Simulation summary

We ran CHGNet 0.3.0 (machine-learned potential) on SrAl2Si2 (space group P-3m1) (+1% uniaxial strain along [0001]) and found that its lowest optical phonon frequency at Γ (imaginary shown as negative) is 61.64 1/cm.

We ran HSE03 on PtPdBr8 (space group Imm2) and found that its computed band gap is 0.00 eV.

We ran DFT (r2SCAN) on LiPdGa2 (space group Fm-3m) (+2.4% biaxial strain in the (001) plane, other dimensions held) and found that its near-Fermi-level density of states (DOS, window half-width ≈ 0.2 eV) is 0.242 states/eV per atom, its avg. Fermi velocity vF is 10.54 10⁵ m/s, its strain-induced change in total energy is 9.487 meV per atom and its mean in-plane stress (negative in compression) is 4.344 GPa.

We ran PET-OMat-S (machine-learned potential) on ZrTiGe2 (space group Pmn2_1) and found that its Hill shear modulus is 62.44 GPa and its Young's modulus (Voigt–Reuss–Hill average) is 160.3 GPa.

We ran DFT (LDA) on Hg6PAs (space group P-6m2) and found that its near-Fermi-level density of states (DOS, window half-width ≈ 0.2 eV) is 0.468 states/eV per atom.

We ran r2SCAN+rVV10 on Si5CGe4 (space group Imm2) (+0.5% biaxial strain in the (001) plane) and found that its strain-induced change in total energy is 0.536 meV per atom and its mean in-plane stress (negative in compression) is 0.920 GPa.

We ran RPBE on CoRh (space group P4/mmm) and found that its magnetic moment per atom is 0.94 Bohr magnetons per atom.

We ran DFT (LDA) on L12 CuPt3 (+2.4% shear strain between [110] and [001]) and found that its near-Fermi-level density of states (DOS, window half-width ≈ 0.2 eV) is 0.775 states/eV per atom and its strain-induced change in total energy is 3.121 meV per atom.

We ran DFT (PBEsol) on Ta5TiC6 (space group C2/m) (-3% biaxial strain in the (001) plane) and found that its near-Fermi-level density of states (DOS, window half-width ≈ 0.4 eV) is 0.305 states/eV per atom, its strain-induced change in total energy is 41.86 meV per atom and its mean in-plane stress (negative in compression) is -21.26 GPa.

We ran DFT (PBEsol) on a sheet of GeBiSbTe4 (-1.5% uniaxial strain along a shortest lattice vector) (remark: doubtful) and found that its VBM depth below vacuum is 4.54 eV.

We ran DFT (PBEsol) on Al4SeS3 (space group P3m1) and found that its electron effective mass m* is 0.51 m_0.

We ran DFT (LDA) on PbCdSn2S4 (space group C2/m) and found that its enthalpy of formation is -0.53 eV per atom.

We ran DFT (PBEsol) on ReB4 (space group Immm) (+2.25% biaxial strain in the (010) plane) and found that its computed band gap is 0.00 eV.

When Cu2RhCoAl4 (space group P4/mmm) is calculated with DFT (LDA) (remark: doubtful), the near-Fermi-level density of states (DOS, window half-width ≈ 0.2 eV) is 0.454 states/eV per atom.

When LiInC12 (space group P6/mmm) is calculated with DFT (PBEsol), the bulk modulus B0 is 106 GPa.

We ran DFT (PBE) on Pb3Zr2TiO9 (space group Cm) (+0.75% uniaxial strain along [001]) and found that its distance from Zr to its farthest first-shell neighbor is 2.267 angstrom and its mean lateral strain ε_lat is -0.229 %.

We ran BLYP on TiIrSi2 (space group P4/mmm) and found that its volume is 14.6 Å³/atom.

We ran LAK on hcp Ir (space group P6_3/mmc) (-1% biaxial strain in the (0001) plane) (remark: doubtful) and found that its avg. Fermi velocity vF is 5.524 10⁵ m/s.

We ran DFT (PBE) on CoNiAl2 (space group P4/mmm) and found that its a is 2.893 angstrom, its unit cell dimension c is 5.689 angstrom, its volumetric mass density is 5.984 g cm⁻³ and its average nearest-neighbor distance ⟨dNN⟩ is 2.484 angstrom.

When Sn2Ge3Si7 (space group Cm) (-1.5% uniaxial strain along [001]) is calculated with DFT (PBEsol), the near-Fermi-level density of states (DOS, window half-width ≈ 0.4 eV) is 0.179 states/eV per atom, the strain-induced change in total energy is 2.345 meV per atom and the σ (uniaxial, tension positive) is -2.208 GPa.

When InGaP2 (space group P3m1) (-3% uniaxial strain along [1-100], other dimensions held) is calculated with GLLB-SC, the computed min. direct gap is 1.285 eV. As measured, unstrained Ga0.5In0.5P (alloy, F-43m) has a band gap of 1.9 eV (298 K, direct, random alloy (disordered Ga/In)).

We ran DFT (LDA) on Sb2Te3 (space group R-3m) (remark: without LO-TO splitting) and found that its ω_max(Γ) is 168 1/cm. In experiments on it, the highest zone-centre phonon is 165 cm⁻¹ (rhombohedral, Raman spectroscopy).

We ran DFT (r2SCAN) on Pb3Se2Te (space group P-3m1) and found that its a is 4.453 angstrom, its unit cell dimension c is 10.90 angstrom, its volumetric mass density is 8.047 g cm⁻³ and its average nearest-neighbor distance ⟨dNN⟩ is 3.125 angstrom.

When Al4As3Sb (space group R3m) (+1% biaxial strain in the (0001) plane) is calculated with GFN1-xTB (tight binding) (remark: without LO-TO splitting), the ω_max(Γ) is 398 1/cm.